Calculated properties

| crystal | symmetry | system | functional | remark | result | observed |
|---|---|---|---|---|---|---|
| MgCu2O3 | Pmmn | (010) surface, 9.5 Å film | revPBE+D3(BJ) | - | density of states within about 0.2 eV of the Fermi level 0.390 states/eV per atom; spin polarisation near the Fermi level -11.91 %; largest spin moment on one atom 0.388 μB | - |
| LaBiI6 | - | La_Bi^0 in a sheet, relative to the pure elements, supercell of 32 atoms | MACE-MPA-0+D3(BJ) (machine-learned potential) | - | formation energy -4.1 eV | - |
| (11-20) CuPt-ordered InAlP2 surface | #160 | film thickness 8.0 Å | AM05 | - | calculated band gap 1.4 eV | Al0.5In0.5P (alloy, F-43m): smallest direct gap 2.61 eV (film, 6e+17 carriers per cm³, p-type cladding layer in laser structure, photoreflectance) |
| (11-20) trigonal TiNbCN surface | #156 | film thickness 7.4 Å | vdW-DF-cx | - | density of states within about 0.2 eV of the Fermi level 0.540 states/eV per atom | - |
| WMoN2 | P3m1 | (11-20) surface, 5.6 Å film | DFT-LDA | - | work function 4.6 eV | - |
| tetragonal Si2GeC | #115 | - | revPBE | - | density of states within about 0.4 eV of the Fermi level 0.191 states/eV per atom | - |
| rhombohedral Al5PAs3Sb | #160 | Sb_Al^0 (site 5 of 5), relative to the pure elements, supercell of 70 atoms | TPSS | doubtful: it includes the strain energy of another functional's geometry | formation energy 2.6 eV | - |
| orthorhombic TaNi3 | #59 | - | WC | - | density of states within about 0.2 eV of the Fermi level 0.609 states/eV per atom | - |
| (001) monoclinic RuPtGeSi surface | #4 | film thickness 14.7 Å | DFT (PBE) | - | surface energy 1.1 J/m2 | - |
| TiGeSi | Fdd2 | (110) surface, 4.2 Å film | DFT (PBEsol) | - | mean distance to the nearest neighbour 2.527 Å; distance between the film's outermost nuclei 3.076 Å; shortest distance between two atoms 2.510 Å | - |
| ω-Zr | #191 | - | PET-MAD-S 1.6 (machine-learned potential) | - | volume 23 Å³/atom | Zr (Im-3m): volume 23.72 Å³/atom (diffraction) |
| GeC4Si3 | P3m1 | - | GFN1-xTB (tight binding) | - | energy of mixing from Ge5Si3 and C5Si3 in the P3m1 structure -112.3 meV/atom | - |
| Tl2SiF6 | Fm-3m | - | PBE0@PBE | - | calculated widest gap near the Fermi level 6.816 eV; calculated gap between filled and empty levels 6.816 eV | - |
| trigonal HfZr3Se8 | #164 | 2D form, 1L nanosheet | rev-vdW-DF2 | - | ionization energy 5.7 eV | - |
| HfTeS2 | - | Cl substituting for Te in a sheet, 25% Cl | r2SCAN meta-GGA | - | density of states within about 0.4 eV of the Fermi level 0.140 states/eV per atom | - |
| CaSrF4 | R-3m | (11-20) surface, 7.9 Å film | PBE+D3(BJ) | doubtful | calculated band gap 6.2 eV | - |
| (111) cubic CuAl3 surface | #221 | film thickness 9.0 Å | r2SCAN+rVV10 | - | work function 4.1 eV | - |
| (100) tetragonal Nd2CuO4 surface | #139 | film thickness 3.9 Å | SevenNet-l3i5 (machine-learned potential) | - | surface energy 1.0 J/m2 | - |
| tetragonal CSi5N8 | #82 | Si_C^0, supercell size: 56 atoms | DFT (PBEsol) | - | mean outward shift of the defect site's first shell of neighbours 0.213 Å; largest shift of a host atom 0.215 Å | - |
| SnGe | R-3m | (11-20) surface, 6.5 Å film, hydrogen-capped | DFT-LDA | doubtful: it includes the strain energy of another functional's geometry | surface energy relative to the bulk and H2 molecules 0.264 J/m² | - |
| Ni | - | Ni_i^0, supercell size: 27 atoms | DFT (PBE) | - | density of states within about 0.4 eV of the Fermi level 1.514 states/eV per atom; largest spin moment on one atom 0.675 μB | - |
| tetragonal W7Mo | #115 | - | DFT (PBEsol) | - | volume 16 Å³/atom | - |
| trigonal MgZnTe2 | #156 | Vac_Te^0 (next to 3 Mg and 1 Zn), supercell size: 36 atoms | DFT (PBEsol) | - | mean outward shift of the defect site's first shell of neighbours -0.271 Å; largest shift of a host atom 0.610 Å | - |
| (11-20) rhombohedral InGa2Al2P5 surface | #160 | film thickness 5.9 Å | DFT (PBEsol) | - | electron affinity 5.1 eV | - |